Computed values

At the optB88-vdW level, SnCu$_2$BaGe (I4mm) (+1.2% (001) biaxial strain) shows a DOS within ~0.2 eV of E$_F$ of 0.407 states/eV per atom. At the BEEF-vdW level, Ni$_2$ZrHfSi$_4$ (P4mm) (at p = 2 GPa) shows a DOS within ~0.2 eV of E$_F$ of 0.596 states/eV per atom. At the SCAN+rVV10 level, MoB (I4$_1$/amd) (at p = 6 GPa) shows a DOS within ~0.2 eV of E$_F$ of 0.297 states/eV per atom. According to PBEsol, Pb$_2$Sn$_5$Si$_3$ (Imm2) has a DOS within ~0.2 eV of E$_F$ of 0.170 states/eV per atom. According to MS2, Pd$_2$RuTiSi$_5$ (P3m1) has a DOS within ~0.2 eV of E$_F$ of 0.384 states/eV per atom. According to HSE06, Pt$_3$Mg$_2$Si (R$\bar{3}$m) (using the Mg$_2$Ni$_3$Si cell parameters) has a DOS within ~0.2 eV of E$_F$ of 0.193 states/eV per atom. According to r2SCAN, Cu$_7$Ir (P4/mmm) (+3.6% shear deformation between [100] and [001]) has a DOS within ~0.2 eV of E$_F$ of 0.418 states/eV per atom, an energy relative to the unstrained structure of 4.791 meV/atom and a shear component of the stress tensor of 3.534 GPa. According to r2SCAN+rVV10, TiNi2Si6 (P-3m1) (-3% biaxial strain in the (0001) plane, other dimensions held) has a DOS within ~0.2 eV of E$_F$ of 0.322 states/eV per atom. At the r2SCAN+rVV10 level, Ge$_3$S$_4$Te$_2$ (P3m1) shows a DOS within ~0.2 eV of E$_F$ of 0.463 states/eV per atom. According to MS1, Rh2SrSiGe (P4/nmm) (remark: doubtful) has a DOS within ~0.2 eV of E$_F$ of 0.514 states/eV per atom. According to PBEsol, W$_5$Ti$_2$ (Fmmm) (-2.25% (001) biaxial strain) has a DOS within ~0.2 eV of E$_F$ of 0.894 states/eV per atom, an energy relative to the unstrained structure of 23.59 meV/atom and an average in-plane stress (tensile positive) of -10.94 GPa. At the OFR2 level, TiRhPtCu (Pmmm) (at 6 GPa) shows a DOS within ~0.2 eV of E$_F$ of 0.199 states/eV per atom and a mean Fermi speed of 4.167 10⁵ m/s. At the revTPSS level, ScZrBi (I4/mmm) (-1.5% biaxial strain in the (110) plane) shows a DOS within ~0.2 eV of E$_F$ of 1.054 states/eV per atom. At the LDA level, Cu$_4$Ti$_3$ (I4/mmm) (+2.4% biaxial strain parallel to (001), zero out-of-plane strain) shows a DOS within ~0.2 eV of E$_F$ of 0.618 states/eV per atom, a spin polarization ratio near the Fermi energy of 0.94 % and a maximum atom-resolved spin moment of 0.207 μ_B. In the lab, unstrained Cu4Ti3 (I4/mmm) shows an ordered moment of 0.17 μB (single crystal, for Ti, 5 K, single-crystal neutron diffraction). According to HSE12s+SOC, PtNiPdSi$_2$ (Pmc2$_1$) has a DOS within ~0.2 eV of E$_F$ of 0.108 states/eV per atom. At the rVV10 level, Nb$_2$Se (P4/nmm) (-1% (001) biaxial strain) shows a DOS within ~0.2 eV of E$_F$ of 0.742 states/eV per atom, an energy relative to the unstrained structure of 3.931 meV/atom and an average in-plane stress (tensile positive) of -2.993 GPa. According to HLE17, Al$_3$PtFe$_2$ (P4/mmm) has a DOS within ~0.2 eV of E$_F$ of 0.705 states/eV per atom, a spin polarization ratio near the Fermi energy of -50.38 % and a maximum atom-resolved spin moment of 1.932 μ_B. According to r2SCAN, PdTaTe$_4$ (Cm) (+1% (100) biaxial strain) has a DOS within ~0.2 eV of E$_F$ of 0.530 states/eV per atom. At the rSCAN level, AlAg$_2$Ni$_3$ (C2/m) shows a DOS within ~0.2 eV of E$_F$ of 0.463 states/eV per atom. According to HSE12, Ag$_3$Ir$_3$Ru$_2$ (Pmm2) (using the Ru$_2$Co$_3$Ag$_3$ cell parameters) has a DOS within ~0.2 eV of E$_F$ of 0.720 states/eV per atom. At the OFR2 level, ScYCTe (P6$_3$mc) (using the YScCSe cell parameters) shows a DOS within ~0.2 eV of E$_F$ of 0.155 states/eV per atom. According to PBEsol, Sc$_4$PSeS$_2$ (P2/m) (-2% (100) biaxial strain) has a DOS within ~0.2 eV of E$_F$ of 0.394 states/eV per atom, an energy relative to the unstrained structure of 7.258 meV/atom and an average in-plane stress (tensile positive) of -3.187 GPa. According to optPBE-vdW, Sc2Ti3N4 (P-3m1) (+1% biaxial strain in the (0001) plane) has a DOS within ~0.2 eV of E$_F$ of 0.484 states/eV per atom, an energy relative to the unstrained structure of 2.919 meV/atom and an average in-plane stress (tensile positive) of 4.371 GPa. According to N12, Pd$_2$Co$_3$V (C2/m) (using the VCo$_3$Ni$_2$ cell parameters) has a DOS within ~0.2 eV of E$_F$ of 1.166 states/eV per atom, a spin polarization ratio near the Fermi energy of 0.66 % and a maximum atom-resolved spin moment of 0.174 μ_B.